triclinic Na4Li4HfSnO8 (P-1) by r²SCAN -> E_f -2.3 eV/atom
BaBF5 (Pmn21) by SevenNet-0 (machine-learned potential) -> E_f -3.4 eV/atom
tetragonal HfMgTi2Sb2 (I4mm), in the unit cell of HfMgTi2Bi2 by r²SCAN -> elastic constant C44 28.58 GPa, Voigt-Reuss-Hill Poisson ratio ν_VRH 0.278, longitudinal acoustic velocity (polycrystalline average) 4.129 km s⁻¹, aggregate shear-wave velocity V_S 2.290 km s⁻¹, θ_D from elastic constants 269.2 K
PbHfN2 (P4/nmm) by MS2 -> average volume per atom 16 Å³/atom
tetragonal Rb2AgNbO4 (I-42m) by r²SCAN (remark: without LO-TO splitting) -> highest-frequency Γ mode without LO–TO splitting 803 1/cm
trigonal RbNaIrF6 (P312) by GGA-PBEsol -> elastic constant C44 11.68 GPa, maximum atom-resolved spin moment 0.561 μ_B, Voigt-Reuss-Hill Poisson ratio ν_VRH 0.326, longitudinal acoustic velocity (polycrystalline average) 2.856 km s⁻¹, aggregate shear-wave velocity V_S 1.451 km s⁻¹, θ_D from elastic constants 183.1 K
trigonal HfMoS3Te (P3m1), in the unit cell of HfZrS3Te by LDA (remark: doubtful: the average over energy may be far from the value at the Fermi level itself, and can even change the other way) -> electronic density of states near the Fermi level (within about 0.2 eV) 0.593 states/eV per atom
tetragonal CuO (P4_2/mmc) by PBEsol+DMFT -> largest long-lived d-shell local moment in the paramagnetic state 0.832 μ_B, largest instantaneous d-shell magnetic moment 0.937 μ_B
trigonal Ta2N (P-31m), ε_biax = -0.75% in the (0001) plane by v2-sregTM -> theoretical E_g 0.0 eV [experiment: unstrained Ta2N (hexagonal, P63/mmc): band gap 0 eV (metallic, no gap)]
tetragonal Sr4Sn3O10 (I4/mmm), ε_biax = +1.6% in the (100) plane by r2SCAN+rVV10 -> reciprocal of the direction-averaged inverse hole effective mass 1.300 mₑ
CsNaInBi (R3m) by LDA -> CBM effective mass 0.33 mₑ
triclinic C10H9N3 (P-1), at a pressure of 2 GPa by r2SCAN+D3(BJ) (remark: doubtful: the cell isn't fully relaxed) -> average volume per atom 9 Å³/atom [experiment: C10H9N3 (P-1) at ambient pressure: volume 10.40 Å³/atom (200 K, diffraction)]
tetragonal NbFeIr2 (P4/mmm) by GGA-PBEsol (remark: without LO-TO splitting) -> highest-frequency Γ mode without LO–TO splitting 212 1/cm
orthorhombic ScInS3 (Cmc2_1) by TASK -> strong optical absorption onset E_onset at 10 μm⁻¹ 3.423 eV, R(589 nm) 18.66 %, n(589 nm) 2.521, k (589 nm) 0.000, n(193 nm) 1.771, k (193 nm) 1.355
2H-WTe2 (P6_3/mmc) by r2SCAN+rVV10 (remark: doubtful) -> reciprocal of the direction-averaged inverse hole effective mass 0.466 mₑ
orthorhombic NbPd2 (Immm), ε_biax = +1.2% in the (001) plane by LDA -> electronic density of states near the Fermi level (within about 0.2 eV) 0.641 states/eV per atom, mean carrier speed at the Fermi energy 5.250 10⁵ m/s
Pt2ZnGa2 (P-3m1) by LDA -> average volume per atom 16 Å³/atom
tetragonal ordered In0.4Ga0.2Al0.4P (I-4m2) by r2SCANh -> theoretical minimum direct band gap 2.327 eV
trigonal Ni3In2 (P-3m1) by MS2 -> theoretical E_g 0.0 eV
tetragonal Mg4Pt3Zn (P4/mmm) by r²SCAN -> mass density 9.851 g cm⁻³, average distance from each atom to its closest neighbor 2.734 angstrom, lattice parameter a 4.237 angstrom, c-axis lattice parameter 7.023 angstrom, average distance from the Zn site to its 12 nearest neighbors 2.857 angstrom
tetragonal FeSiAl (I4mm) by WC -> magnetic moment per atom 0.3 μ_B/atom
tetragonal BiPO4 (I4_1/a) by SCAN (remark: doubtful: it includes the strain energy of another functional's geometry) -> E_f -2.1 eV/atom [experiment: BiPO4 (monoclinic, P21/c): formation enthalpy -1173 kJ/mol]
monoclinic BiTeSe3 (P2_1/m), at a pressure of 0.5 GPa by r²SCAN -> average volume per atom 32 Å³/atom
Y2TiHf3Ir6 (Immm) by MACE-MPA-0 (machine-learned potential) (remark: without LO-TO splitting) -> highest-frequency Γ mode without LO–TO splitting 242 1/cm
hexagonal Mg6AgGa2 (P-62m) by MS1 -> average volume per atom 20 Å³/atom
rhombohedral Al2CO (R-3m) by r²SCAN -> lattice parameter a 3.060 angstrom, c-axis lattice parameter 29.22 angstrom, mass density 3.447 g cm⁻³, average distance from each atom to its closest neighbor 1.948 angstrom [experiment: Al2CO (wurtzite, P63mc): density 3.09 g/cm³ (X-ray density)]
tetragonal TaWB (P4/mbm) by GGA-PBEsol -> electronic density of states near the Fermi level (within about 0.4 eV) 0.415 states/eV per atom, shear modulus (VRH average) 181.3 GPa, Hill-averaged Young's modulus 451.9 GPa, elastic constant C11 553.8 GPa, elastic constant C12 134.8 GPa, elastic constant C13 200.4 GPa
monoclinic Y2Zr2S7 (C2/m) by r²SCAN -> E_f -1.9 eV/atom
monoclinic WCo2 (C2/m), at a pressure of 3 GPa by HSE06 -> theoretical E_g 0.0 eV
monoclinic C10Br8 (P2_1/c) by HSE06+D3(BJ) -> theoretical minimum direct band gap 2.746 eV, reciprocal of the direction-averaged inverse hole effective mass 1.815 mₑ
roquesite (CuInS2), under uniaxial strain of +1% in the [100] direction by GGA-PBEsol -> c-axis lattice parameter 11.01 angstrom, mass density 4.835 g cm⁻³, average distance from each atom to its closest neighbor 2.336 angstrom, smallest first-neighbour distance of copper 2.285 angstrom, longest center-to-vertex distance in the Cu coordination polyhedron 2.286 angstrom, mean transverse strain ε_trans -0.398 % [experiment: unstrained CuInS2 (I-42d): a = 5.523, c = 11.12 Å; unstrained CuInS2 (tetragonal, I-42d): density 4.73 g/cm³]
trigonal Na3LaAs2 (P-3m1) by PET-MAD-S 1.6 (machine-learned potential) -> elastic constant C44 32.95 GPa, Voigt-Reuss-Hill Poisson ratio ν_VRH 0.210, longitudinal acoustic velocity (polycrystalline average) 4.514 km s⁻¹, aggregate shear-wave velocity V_S 2.734 km s⁻¹, θ_D from elastic constants 313.5 K